DFT (r2SCAN) run on Al₂NiRh (P4/mmm) finished: basal-plane ρλ = 11.56 10⁻¹⁶ Ω m², ρ0 × λ (∥ c) = 10.30 10⁻¹⁶ Ω m²
GAM run on Rb4SSe (P4/mmm), -1% biaxial strain in the (001) plane (remark: without LO-TO splitting) finished: highest phonon wavenumber at q = 0 (without LO–TO splitting) = 154 cm-1
DFT-PBEsol run on BBrCa₂N₂ (R3̄m) finished: formation energy per atom = -1.53 eV atom⁻¹
DFT-PBEsol run on Bi₂S₅Sn₂ (Cm) finished: formation energy per atom = -0.40 eV atom⁻¹
DFT-PBEsol run on HfNiTiW₃ (R3m) finished: average volume per atom = 16.2 Å^3/atom
DFT (r2SCAN) run on AsLa₂O₂ (I4/mmm) finished: lowest zone-center optical phonon frequency (negative if imaginary) = 75.64 cm-1
hybrid DFT (HSE06) run on VMoSe2Te2 (P-6m2) finished: maximum local spin moment = 1.489 Bohr magnetons
DFT (r2SCAN) run on rock-salt TiC (Fm-3m), +1.5% uniaxial strain along [001] finished: average volume per atom = 10.2 Å^3/atom [observed: unstrained TiC (Fm-3m): volume = 10.13 Å³/atom (diffraction)]
DFT-PBEsol run on MoP2 (C2/m) finished: density of states N(E) averaged over approximately EF ± 0.2 eV = 0.221 states/eV per atom, Hill shear modulus = 126.2 GPa, polycrystalline Young's modulus (Hill) = 311.4 GPa, ν (Hill average) = 0.234, polycrystalline P-wave velocity = 7.714 km/s, aggregate shear-wave velocity VS = 4.545 km/s
hybrid DFT (HSE06) run on As₂AuGe (C2/m), biaxially strained by +1.5% in the (010) plane finished: average volume per atom = 20.5 Å^3/atom
DFT (r2SCAN) run on In3GaAs4 (P-4m2), +1.5% biaxial strain in the (110) plane (remark: without LO-TO splitting) finished: highest phonon wavenumber at q = 0 (without LO–TO splitting) = 243 cm-1
DFT-PBEsol run on BaMgOPo (P63mc) (remark: without LO-TO splitting) finished: highest phonon wavenumber at q = 0 (without LO–TO splitting) = 613 cm-1